DFT results

Compound; Symmetry; Theory; Bulk modulus K [GPa]; lab value
alpha-titanium; P6₃/mmc, hexagonal; GGA-PBE; 112; bulk modulus = 104 GPa (293 K)
BIBO (BIBO); -; vdW-DF2; 50; bulk modulus = 38 GPa (high-pressure powder XRD)